Computed values

Formula, Space group, System, observed, Functional, Remark, Result
orthorhombic Sr2OCl2, Cmmm, -, -, DFT (PBE), doubtful: it includes the strain energy of another functional's geometry, formation energy -2.46 eV per atom
MgTiO3, P4mm, at 5 GPa, MgTiO3 (R-3) at ambient pressure: volume 10.25 Å³/atom (diffraction), DFT (PBEsol), -, volume 11.4 Å³ per atom